NaHgBiF₆ (P3, no. 143) was studied in SevenNet-l3i5 (machine-learned potential), where its lowest zone-center optical phonon frequency (negative if imaginary) equals 43.88 cm^-1. Within PET-OMat-S (machine-learned potential), B20 CoSi (P213) (-2.4% uniaxial strain along [110]) (remark: without LO-TO splitting) is found to have a highest-frequency Γ mode without LO–TO splitting of 444 cm^-1. In the lab, unstrained CoSi (P213) shows a highest zone-centre phonon of 420 cm⁻¹ (single crystal, infrared reflectivity). Within AM05, theta-MnN (I4/mmm) (+3% uniaxial strain along [110], other dimensions held) is found to have a density of states within about 0.4 eV of the Fermi energy of 0.431 states/eV per atom and a largest local spin magnetic moment μ_spin of 3.222 μ_B. Experimentally, unstrained MnN (θ, tetragonally distorted rocksalt, I4/mmm) has an ordered moment of 3.3 μB (for Mn, 298 K, neutron powder diffraction). alpha-cristobalite SiO2 (P41212) (+1% uniaxial strain along [001]) was studied in DFT-r2SCAN (remark: without LO-TO splitting), where its highest-frequency Γ mode without LO–TO splitting equals 1204 cm^-1. Experiment gives unstrained SiO2 (P41212) a highest zone-centre phonon of 1196 cm⁻¹ (powder, infrared spectroscopy).